First-principles data

According to HSE06+BSE, MgAl2GeN4 (I-42m) ((100) in-plane biaxial strain of +3%, no out-of-plane cell relaxation) has a refractive index n at 589 nm with electron-hole interaction of 2.339.
According to SCAN+rVV10, RbLiZrF6 (P312) has a ΔEf of -3.7 eV atom⁻¹.
At the GGA-PBEsol level, CsCl-type VRu ((111) in-plane biaxial strain of -3%, no out-of-plane cell relaxation) shows a mean density of states in a window of roughly ±0.2 eV centred on EF of 1.426 states/eV per atom, a Fermi-surface average of vF of 3.365 10⁵ m/s, a ΔE vs. the undeformed cell of 49.71 meV atom⁻¹ and a mean biaxial stress (tension positive) of -22.04 GPa.
According to BEEF-vdW, Cu2CdSnSe3Te (Cm) ((010) plane strained biaxially by -1.5%) has a ΔE vs. the undeformed cell of 3.179 meV atom⁻¹ and a mean biaxial stress (tension positive) of -1.190 GPa.
According to r2SCAN+rVV10, 2H-WTe2 (P63/mmc) (-1.6% uniaxial strain along [0001]) has a wavenumber of the lowest-lying optical phonon at the Brillouin zone centre (negative if imaginary) of 24.26 1/cm.
At the rVV10 level, Zr3S2Se4 (R3) (at p = 1.5 GPa) shows a wavenumber of the lowest-lying optical phonon at the Brillouin zone centre (negative if imaginary) of 63.55 1/cm.
At the HSE06 hybrid DFT level, lead metavanadate (PbV2O6) (C2/m) shows a theoretical energy gap of 3.4 eV. In the lab, PbV2O6 (Pnma) shows a band gap of 2.6 eV.
According to r2SCAN meta-GGA, ZnSnAs2 (P-4m2) (on the lattice of ZnSnP2) (remark: doubtful) has a relative permittivity εr (electronic contribution, averaged over directions) of 12.31 and a long-wavelength refractive index n∞ averaged over polarisation directions of 3.509. When unstrained ZnSnAs2 (I-42d) is measured, the electronic permittivity is 13 (in the basal plane).
At the HISS level, Cs4RbCuO2Te (P4/mmm) (+3.38% shear strain between [110] and [001]) shows a wavenumber of the lowest-lying optical phonon at the Brillouin zone centre (negative if imaginary) of 31.28 1/cm.
At the HSE06 hybrid DFT level, Mg2ZrAu4Ge (P4/mmm) (remark: without LO-TO splitting) shows an ω_max(Γ) of 267 1/cm.
According to GGA-PBEsol, RbTlSe (R3m) has a ΔEf of -0.7 eV atom⁻¹.
At the HSE06 hybrid DFT level, ordered Si0.5Ge0.125Sn0.375 (P2) shows a wavenumber of the lowest-lying optical phonon at the Brillouin zone centre (negative if imaginary) of 61.47 1/cm.
According to r2SCAN meta-GGA, GeSi10C (P3m1) ((11-20) plane strained biaxially by +0.75%) (remark: without LO-TO splitting) has an ω_max(Γ) of 728 1/cm.
At the DFT-LDA level, MgBi2HfO6 (R3) (remark: doubtful: it includes the strain energy of another functional's geometry) shows a ΔEf of -2.6 eV atom⁻¹.
According to r2SCAN meta-GGA, CuGa2AsTe2 (I-4m2) has an a of 4.162 Å, a lattice parameter c of 17.83 Å, a mass density of 5.733 g/cm^3 and a mean nearest-neighbour distance of 2.517 Å.
According to GGA-PBEsol, ScCuOS (P4/nmm) (at p = 5 GPa) has a volume of 13 Å^3/atom.
According to HSE06 hybrid DFT, CuAgHgSiTe4 (I-4) has a ΔEf of -0.2 eV atom⁻¹.
According to vdW-DF2, AgPdCuSn (I-4m2) has a volume of 19 Å^3/atom.
According to r2SCAN meta-GGA, wurtzite cadmium selenide (P6_3mc) (uniaxial [1-100] strain of -1%) has a ΔE vs. the undeformed cell of 0.429 meV atom⁻¹ and an applied uniaxial stress (σ > 0 for tension) of -0.412 GPa.
According to rev-vdW-DF2, HfNH (F-43m) has a wavenumber of the lowest-lying optical phonon at the Brillouin zone centre (negative if imaginary) of 341.9 1/cm.
At the rMS-RPBEl level, Ti6Te3Se (Amm2) (remark: doubtful: it includes the strain energy of another functional's geometry) shows an excess enthalpy over a mechanical mixture of I4/mmm Ti3Te2 and I4/mmm Ti3Se2 of 4.576 meV atom⁻¹.
At the r2SCAN meta-GGA level, ZnPdNiIn (F-43m) shows a theoretical energy gap of 0.0 eV.
According to GGA-PBEsol, AuPbBi (F-43m) (on the lattice of AuSnBi) has a wavenumber of the lowest-lying optical phonon at the Brillouin zone centre (negative if imaginary) of 85.46 1/cm.
According to r2SCAN meta-GGA, Pb2Zn2S3Te (Pm) has a wavenumber of the lowest-lying optical phonon at the Brillouin zone centre (negative if imaginary) of 40.27 1/cm.